Computed values

crystal; space group; theory; remark; result; experiment
ZnO; F-43m; DFT (PBEsol); -; "Poisson's ratio (Hill) 0.375; vL (polycrystal) 5.894 km s⁻¹; transverse elastic wave velocity in the polycrystal 2.632 km s⁻¹; Debye temperature from elastic wave velocities 387.9 K"; "ZnO (P63mc): Debye temperature = 440 K (calorimetric, adiabatic calorimetry below 20 K); ZnO (ZnO structure, P63mc): transverse speed of sound = 2.8 km/s (polycrystal); ZnO (hexagonal, P63mc): Poisson's ratio = 0.358 (polycrystal, 293 K); ZnO (hexagonal, point group 6mm, P63mc): longitudinal speed of sound = 6400 m/s (single crystal, extensional mode)"
pyrochlore lead pyrotantalate; Fd-3m; DFT (PBEsol); doubtful: it includes the strain energy of another functional's geometry; formation energy from the elements -2.39 eV atom⁻¹; -